Calculated properties

When an arsenic dopant on a sulfur site (As_S) (site 1 of 4) in ordered In₀.₂₅Ga₀.₇₅S [No. 156] (1 in 16) is calculated with PBE+D3(BJ), the lattice constant a is 3.646 Å, the lattice constant c is 15.73 Å, the mean distance from the doped site to its 3 nearest neighbours is 2.645 Å and the change in volume per atom is 0.691 %.
When a gallium dopant on a platinum site (Ga_Pt) in vacancy-ordered double perovskite cesium hexaiodoplatinate(IV) (1 in 4) is calculated with DFT-PBEsol, the lattice constant a is 11.26 Å, the mean distance from the doped site to its 6 nearest neighbours is 2.787 Å and the change in volume per atom is -0.793 %.
When a titanium dopant on a hafnium site (Ti_Hf) (site 1 of 2) in Hf₂MoSiC₄ [No. 156] (1 in 8) is calculated with DFT-PBEsol, the lattice constant a is 3.461 Å, the lattice constant c is 10.18 Å, the mean distance from the doped site to its 4 nearest neighbours is 2.003 Å and the change in volume per atom is -2.261 %.
When PtCo₂Ni [No. 156] is calculated with DFT-PBEsol, the lattice constant a is 2.596 Å and the lattice constant c is 8.136 Å.
When Mg₂Zn [No. 189] is calculated with DFT-PBE, the lattice constant a is 5.350 Å, the lattice constant c is 4.763 Å, the density is 3.206 g/cm³, the mean distance to the nearest neighbour is 2.963 Å and the shortest distance between two atoms is 2.949 Å.
When a chlorine dopant on a sulfur site (Cl_S) (site 5 of 6) in ordered Sb₂S₁.₅Se₁.₅ [No. 6] (1 in 12) is calculated with PBE+D3(BJ), the lattice constant a is 11.14 Å, the lattice constant b is 3.935 Å, the lattice constant c is 11.47 Å, the mean distance from the doped site to its 3 nearest neighbours is 2.872 Å and the change in volume per atom is 0.332 %.
When Ga₂MoO₆ [No. 136] is calculated with DFT-PBE, the lattice constant a is 4.643 Å and the lattice constant c is 8.942 Å.
When ordered SnS₁.₇₅Se₀.₂₅ [No. 160] is calculated with DFT (LDA), the lattice constant a is 7.324 Å and the lattice constant c is 17.73 Å.
We ran DFT-r2SCAN on a cobalt dopant on a nickel site (Co_Ni) in MnFeNi [No. 156] (11.1% Co) and found that its lattice constant a is 2.632 Å, its lattice constant c is 6.142 Å and its change in volume per atom is 19.63 %.
We ran DFT-PBEsol on a germanium dopant on a silicon site (Ge_Si) (site 1 of 2) in PtPdSi₂ [No. 11] (under -3% of biaxial strain in the (010) plane (on the ordered crystal's own axes), 12.5% Ge) and found that its lattice constant a is 5.376 Å, its lattice constant b is 3.716 Å, its lattice constant c is 5.799 Å, its mean distance from the doped site to its 8 nearest neighbours is 2.629 Å and its change in volume per atom is 0.908 %.
When ordered CdSe₀.₈Te₀.₂ [No. 119] is calculated with DFT-PBE, the lattice constant a is 4.452 Å and the lattice constant c is 31.31 Å.
We ran DFT-PBEsol on a (001) slab of PbBi (about 13 Å thick) and found that its lattice constant a is 4.532 Å, its mean distance to the nearest neighbour is 3.124 Å and its height between the outermost atoms is 10.68 Å.
When wurtzite GaAs [P63mc] (under -1.2% of biaxial strain in the (0001) plane) is calculated with DFT-PBE, the lattice constant a is 4.001 Å and the lattice constant c is 6.696 Å. In experiments on unstrained GaAs (P63mc), a = 3.989, c = 6.564 Å (powder).
When BST 50/50 (BaSrTi₂O₆) [No. 107] is calculated with DFT-PBEsol, the lattice constant a is 5.557 Å and the lattice constant c is 7.955 Å.
We ran DFT-PBE on Cu₅Al [No. 10] and found that its lattice constant a is 4.406 Å, its lattice constant b is 2.669 Å, its lattice constant c is 6.310 Å, its density is 7.718 g/cm³, its mean distance to the nearest neighbour is 2.564 Å and its β of the conventional cell is 92.06 °.
When a selenium dopant on a chlorine site (Se_Cl) (site 2 of 4) in potassium tetrachloridoferrate(III) (KFeCl₄) [No. 14] (1 in 16) is calculated with DFT-r2SCAN, the lattice constant a is 7.369 Å, the lattice constant b is 10.04 Å, the lattice constant c is 11.85 Å, the mean distance from the doped site to its nearest neighbour is 2.285 Å and the change in volume per atom is -0.085 %.
When NbMoAlC [No. 187] is calculated with DFT-PBE, the lattice constant a is 3.077 Å and the lattice constant c is 13.65 Å.
When a gallium dopant on a zinc site (Ga_Zn) (site 2 of 2) in CdZn₃S₂Te₂ [No. 35] (under -2% of biaxial strain in the (010) plane ({100} on the underlying tetragonal axes), 8.33% Ga) is calculated with DFT-PBEsol, the lattice constant a is 8.053 Å, the lattice constant b is 8.475 Å, the lattice constant c is 5.683 Å and the change in volume per atom is 0.312 %.
We ran DFT-r2SCAN on a zinc dopant on an indium site (Zn_In) (site 2 of 3) in a sheet of ordered Al₀.₂₅In₀.₇₅Se (1 in 9) and found that its lattice constant a is 5.682 Å, its lattice constant b is 7.969 Å, its height between the outermost atoms is 3.429 Å, its mean distance from the doped site to its 4 nearest neighbours is 2.522 Å and its change in area per atom is -1.643 %.
We ran DFT-r2SCAN on a gallium dopant on a silicon site (Ga_Si) in stishovite (silicon(IV) oxide) [No. 136] (1 in 8) and found that its lattice constant a is 4.230 Å, its lattice constant c is 2.709 Å, its mean distance from the doped site to its 6 nearest neighbours is 1.912 Å and its change in volume per atom is 3.590 %.
We ran DFT-r2SCAN on an aluminum dopant on a tin site (Al_Sn) in SnC₇ [No. 215] (1 in 4) and found that its lattice constant a is 3.971 Å, its mean distance from the doped site to its 4 nearest neighbours is 1.821 Å and its change in volume per atom is -3.308 %.
We ran DFT-r2SCAN on a chlorine dopant on a carbon site (Cl_C) in 211 MAX phase vanadium aluminium carbide (25% Cl) and found that its lattice constant a is 2.873 Å, its lattice constant c is 13.91 Å, its mean distance from the doped site to its 6 nearest neighbours is 2.523 Å and its change in volume per atom is 5.042 %.
We ran DFT-PBE on a (111) slab of dilithium telluride (Li₂Te) (about 11 Å thick) and found that its lattice constant a is 4.612 Å, its mean distance to the nearest neighbour is 2.779 Å and its height between the outermost atoms is 8.889 Å.
We ran DFT-r2SCAN on Sb substituting for Ge (5-fold site) in LaIrGe3 [I4mm] (1 in 15) and found that its lattice constant a is 4.484 Å, its lattice constant c is 10.13 Å, its mean distance from the doped site to its nearest neighbour is 2.552 Å and its change in volume per atom is 1.932 %.